Calculated properties

At the TM level, a neutral La vacancy in LaLuCu2O2Se2 (P4mm) (32-atom cell, from the pure elements) (remark: doubtful: it includes the strain energy of another functional's geometry) shows an energy of formation of 8.67 eV.

According to PBEsol, Cd<sub>3</sub>Zn<sub>2</sub>Te<sub>4</sub>Se (Cm) has an average electron effective mass of 0.06 mₑ.

At the PET-MAD-S 1.6 (machine-learned potential) level, a neutral Au vacancy (site 4 of 5) in Au12AgZn3 (P4/mmm) (32-atom cell, from the pure elements) shows an energy of formation of 0.41 eV.

At the PBEsol level, the (100) surface of CaMgP (I4/mmm) (6.1 Å film) shows a work function Φ of 3.43 eV.

According to BEEF-vdW, the AuAgIn(100) surface (P4/nmm) (slab thickness = 8.9 Å) has a work function Φ of 4.47 eV.

According to TM, tin on the gallium site (Sn<sub>Ga</sub>) in InGa<sub>3</sub>PSb<sub>3</sub> (R3m) (1 in every 12 substituted) has a calculated E<sub>gap</sub> (HOMO-LUMO) of 0.000 eV.

At the SCAN+rVV10 level, aluminum on the tin site (Al<sub>Sn</sub>) in YScPd<sub>4</sub>Sn<sub>2</sub> (R-3m) (1 in every 8 substituted) shows a N(E) within ~0.4 eV of E<sub>F</sub> of 0.456 states/eV per atom.

At the r²SCAN+SOC level, Sc<sub>5</sub>AuAl<sub>4</sub> (P4/mmm) (remark: doubtful) shows a N(E) within ~0.2 eV of E<sub>F</sub> of 0.588 states/eV per atom.

At the r2SCAN level, nickel on the sulfur site (Ni<sub>S</sub>) in hexagonal gallium monosulfide (1 in every 16 substituted) (remark: doubtful: it includes the strain energy of another functional's geometry) shows a substitution energy E<sub>sub</sub> of 3.35 eV.

According to r2SCAN, TaNbGa (Fmm2) has a N(E) within ~0.4 eV of E<sub>F</sub> of 0.793 states/eV per atom and a formation energy referenced to the I4/mmm phases of Nb<sub>2</sub>Ga and Ta<sub>2</sub>Ga of -0.252 meV/atom.

At the r2SCAN level, the (10-10) surface of Ti3Ir2NiGa3 (P-62m) (6.1 Å film) shows a mean distance to the closest neighbouring atom of 2.529 Å, a slab thickness d between the centres of the outermost atoms of 4.405 Å and a shortest interatomic contact of 2.407 Å.

According to MS0, U2CoPtSn (Pmc21) (remark: doubtful) has an average volume per atom of 19.0 Å³ per atom.

According to r²SCAN+D3(BJ), a two-dimensional (2D) nanosheet of V<sub>2</sub>S (P4/nmm) (2-layer slab) has an energy of cleavage of 0.93 J/m².

According to SevenNet-l3i5 (machine-learned potential), NaCu3ZrTe2S2 (Cmm2) has an elastic-constant Debye temperature T<sub>D</sub> of 209.3 K.

At the LDA level, Sn6PbGeSi4 (C222) shows a N(E) within ~0.4 eV of E<sub>F</sub> of 0.070 states/eV per atom and a formation energy referenced to the I-4m2 phases of Sn<sub>3</sub>GeSi<sub>2</sub> and Sn<sub>3</sub>PbSi<sub>2</sub> of 4.641 meV/atom.

According to TM, TiCo<sub>3</sub>Al<sub>2</sub> (P4/mmm) has a net spin moment of 0.20 μB/atom.

According to r2SCAN, MoTaNbAlC<sub>3</sub> (Pm) has an average volume per atom of 11.6 Å³ per atom.

At the r2SCAN level, LaYScGa<sub>2</sub> (F222) shows a N(E) within ~0.4 eV of E<sub>F</sub> of 0.888 states/eV per atom and a formation energy referenced to the I4/mmm phases of LaSc<sub>2</sub>Ga<sub>2</sub> and LaY<sub>2</sub>Ga<sub>2</sub> of 10.05 meV/atom.

According to r²SCAN+rVV10, a neutral rubidium interstitial (Rb<sub>i</sub>) in Rb<sub>2</sub>MgMnF<sub>6</sub> (P4/mmm) (30-atom host supercell, chemical potentials taken from the elemental phases) (remark: not the ground state) has an energy of formation of 6.06 eV.

At the PBEsol level, ZrTi<sub>2</sub>WN<sub>2</sub> (Amm2) shows a calculated VBM–CBM gap of 0.00 eV.

At the r2SCAN level, neutral titanium on the aluminum site (Ti<sub>Al</sub>) in Ti<sub>5</sub>Ru<sub>4</sub>Al (P4/mmm) (40-atom simulation cell) shows an average displacement of first-nearest-neighbor atoms away from the defect site of -0.006 Å and a maximum atomic displacement in the host lattice of 0.033 Å.

According to HSE06, Ag<sub>4</sub>CdGe<sub>2</sub>S<sub>7</sub> (Cc) (remark: doubtful: it includes the strain energy of another functional's geometry) has an E<sub>form</sub> of -0.40 eV/atom.

According to r²SCAN+SOC, the ZrPd<sub>2</sub>Cu(100) surface (Pmmn) (slab thickness = 9.1 Å) has a work function Φ of 4.35 eV.

At the WC level, Bi substituting for Ge in alpha-GeTe (R3m) (1 in 27) shows a calculated widest DOS gap near the Fermi level E<sub>F</sub> of 0.485 eV and a calculated E<sub>gap</sub> (HOMO-LUMO) of 0.000 eV. Experimentally, undoped GeTe (distorted rock salt, R3m) has a band gap of 0.6 eV.